{"formula": "BBaN3Sr2", "sg": "P4/mmm", "xc": "r2SCANh", "theoretical smallest direct gap [eV]": 1.023}
{"formula": "CaLa2Te3", "sg": "P-3m1", "xc": "HSE06 hybrid DFT", "lowest optical phonon at the zone centre (negative if imaginary) [cm⁻¹]": 72.43}
{"formula": "AlGaIn2S4", "sg": "I-42m", "case": "keeping the In2AlGaSe4 lattice", "xc": "HSE06 hybrid DFT", "theoretical band gap [eV]": 0.0}
{"formula": "zinc-blende ZnSe", "sg": "F-43m", "xc": "optB88-vdW", "volume [Å³ per atom]": 24, "measured": "volume = 22.55 Å³/atom (diffraction)"}
{"formula": "CaTiF6", "sg": "Fm-3m", "xc": "DFT-LDA", "mean electronic relative permittivity": 2.195, "long-wavelength refractive index (mean over directions)": 1.482, "birefringence (extraordinary less ordinary index)": 0.000}
{"formula": "BaCrF6", "sg": "R-3m", "case": "at 8 GPa", "xc": "r2SCAN meta-GGA", "spin polarisation near the Fermi level [%]": 100, "largest spin moment on one atom [μB]": 1.763}
{"formula": "BaRu", "sg": "P6_3/mmc", "xc": "r2SCAN meta-GGA", "resistivity times mean free path, ρλ (along c) [10⁻¹⁶ Ω m²]": 4.696}
{"formula": "27R-carborundum", "sg": "R3m", "case": "+2% uniaxial deformation along [0001]", "xc": "r2SCAN meta-GGA", "lowest optical phonon at the zone centre (negative if imaginary) [cm⁻¹]": 102.2, "mean electronic relative permittivity": 6.675, "long-wavelength refractive index (mean over directions)": 2.584, "birefringence (extraordinary less ordinary index)": 0.078, "measured": "unstrained SiC (moissanite, P63mc): refractive index = 2.69 (single crystal); unstrained SiC (phase not stated): size of the birefringence = 0.043 (visible); unstrained SiC (α): electronic permittivity = 6.7 (from n squared)"}
{"formula": "FeNbV", "sg": "Imma", "case": "ε_biax = -2.4% in the (010) plane", "xc": "r2SCAN meta-GGA", "density of states within about 0.2 eV of the Fermi level [states/eV per atom]": 1.014, "energy relative to the unstrained cell [meV/atom]": 21.20, "mean in-plane stress, positive in tension [GPa]": -10.72}
{"formula": "GaSi2Y2", "sg": "P4/mbm", "xc": "PET-OMat-S (machine-learned potential)", "bulk modulus [GPa]": 82}
{"formula": "LuScCu2O2S2", "sg": "P4mm", "xc": "HSE06 hybrid DFT", "volume [Å³ per atom]": 14}
{"formula": "LiZr5", "sg": "P4/mmm", "xc": "DFT-LDA", "volume [Å³ per atom]": 21}
{"formula": "In6S2SeTe3", "sg": "P1", "xc": "SevenNet-l3i5+D3(BJ) (machine-learned potential)", "formation energy [eV per atom]": -0.4}
{"formula": "MgPt2Y", "sg": "Fm-3m", "xc": "SCAN+rVV10", "formation energy [eV per atom]": -1.2}
{"formula": "AsCl3Mg3", "sg": "Pm-3m", "xc": "N12", "remark": "without LO-TO splitting", "highest zone-center phonon [cm⁻¹]": 278}
{"formula": "ordered Na0.5Li0.5O", "sg": "P-6m2", "xc": "r2SCAN meta-GGA", "electron effective mass [electron masses]": 0.64}